Simulation summary

- In3Ag5O4 [C2/m]: DFT (PBE) volume 20.4 Å³ per atom
- TlLiTi4O8 [F-43m, cubic]: MACE-MPA-0 (machine-learned potential) volume 12.2 Å³ per atom
- CaF2-type cobalt disilicide, -2% biaxial strain in the (001) plane: DFT (PBEsol) volume 12.3 Å³ per atom [experimental value: unstrained CoSi2 (Fm-3m): volume 12.87 Å³/atom (diffraction)]
- MgGeN2 (magnesium germanium nitride) [P3m1, trigonal], +1% biaxial strain in the (0001) plane: PET-MAD-S 1.6 (machine-learned potential) volume 12.2 Å³ per atom
- rock-salt HfN [Fm-3m], +1.5% biaxial strain in the (001) plane: DFT (LDA) volume 11.4 Å³ per atom [experimental value: unstrained HfN (Fm-3m): volume 11.53 Å³/atom (diffraction)]
- Li2TaNbO6 [Pmm2, orthorhombic]: DFT (PBEsol) volume 12.3 Å³ per atom
- LaLuO3 [P3m1], +2% biaxial strain in the (0001) plane: DFT (PBEsol) volume 14.5 Å³ per atom
- hexagonal-diamond germanium [P6_3/mmc, hexagonal], +0.8% uniaxial strain along [11-20]: PET-OMat-S (machine-learned potential) volume 24.1 Å³ per atom [experimental value: unstrained Ge (Fd-3m): volume 22.63 Å³/atom (298 K, diffraction)]